First-principles data

Task: estimate the r2SCAN result for ZnCN<sub>2</sub> in R-3m.
Answer: bulk modulus B<sub>0</sub> 124 GPa

Task: estimate the r2SCAN result for MgRhSb in F-43m.
Answer: formation energy per atom -0.57 eV atom⁻¹

Q: What does r2SCAN give for SrHfO<sub>3</sub> in Pnma?
A: The elastic shear modulus is 97 GPa and the elastic modulus (E) is 243 GPa.
Experiment gives SrHfO3 (Pnma) a shear modulus of 87.9 GPa (orthorhombic perovskite, ceramic, 298 K, 91% dense, ultrasonic pulse-echo) and a Young's modulus of 194 GPa (perovskite).

Task: estimate the r2SCAN result for Hf<sub>2</sub>Ti<sub>2</sub>N<sub>3</sub> in C2/m.
Answer: width of the photon-energy range with indefinite permittivity 0.00 eV, C* value in CIELAB colour space 5, CIELAB L* 75.8, CIE a* -1, b* component in CIE L*a*b* color space -5 and smallest principal value of ħω_p 3.26 eV

Task: estimate the r2SCAN+rVV10 result for CuGa5Te8 in P-42m.
Answer: total magnetic moment per atom 0.00 Bohr magnetons per atom

Task: estimate the G₀W₀@r2SCAN result for LuPtSi<sub>2</sub> in Cmcm.
Answer: τ<sub>e</sub> at 2 eV (G₀W₀) 15.3 fs, hot-electron inelastic mean free path at 2 eV calculated with G0W0 7.4 nm, hot-electron inelastic mean free path at 5 eV calculated with G0W0 1.2 nm, hot-hole lifetime at 2 eV (G0W0) 10.0 fs and hole λ<sub>inel</sub> (2 eV, G₀W₀) 6.27 nm

Q: What does r2SCAN+rVV10, from the Fermi surface give for TlSe-type InGaTe<sub>2</sub>?
A: The directionally averaged Drude plasma energy is 0.58 eV.

Q: What does r2SCAN give for a (112)-oriented surface of CaAg<sub>2</sub> in Imma?
A: The γ<sub>surf</sub> is 0.81 J m-2.

Q: What does G0W0 with the Bethe-Salpeter equation (from r2SCAN) give for NaBS<sub>2</sub> in R-3c?
A: The theoretical G0W0+BSE optical gap is 3.57 eV, the lowest direct exciton energy (G0W0+BSE) is 3.59 eV and the theoretical excitonic binding energy entering the optical bandgap is 0.78 eV.

Task: estimate the r2SCAN result for Zr<sub>2</sub>AlN in P6<sub>3</sub>/mmc.
Answer: intrinsic resistivity at 300 K 24.4 uOhm cm

Q: What does r2SCAN give for a (001)-oriented surface of Sc<sub>5</sub>SiSe<sub>5</sub> in C2/m?
A: The γ<sub>surf</sub> is 0.72 J m-2.

Q: What does r2SCAN give for GdScO3 in Pnma?
A: The average volume per atom is 12.5 Å^3/atom.
In the lab, it shows a volume of 12.47 Å³/atom (diffraction).

Task: estimate the r2SCAN+rVV10 result for Sc<sub>3</sub>Zr<sub>2</sub>Sb<sub>3</sub> in P6<sub>3</sub>/mcm.
Answer: formation energy per atom -0.94 eV atom⁻¹

Task: estimate the optB86b-vdW result for ikunolite (Bi<sub>4</sub>S<sub>3</sub>) in R-3m.
Answer: average volume per atom 28.2 Å^3/atom
In the lab, it shows a volume of 27.83 Å³/atom (diffraction).

Task: estimate the Meep, on r2SCAN result for Ba<sub>6</sub>Sr<sub>2</sub>Ni in Fm-3m.
Answer: wire-grid PER at 193 nm -6.8 dB and optical transmission through the wire-grid polarizer (WGP) at 193 nm 6 %

Q: What does r2SCAN give for YMo<sub>2</sub>Co<sub>10</sub> in Immm?
A: The mass density is 8.72 g/cm^3, the formation energy ΔE<sub>cp</sub> relative to the most competing phases is 91 meV per atom, the cohesion energy is 4.78 eV atom⁻¹ and the DOS at E<sub>F</sub> is 0.87 per eV per atom.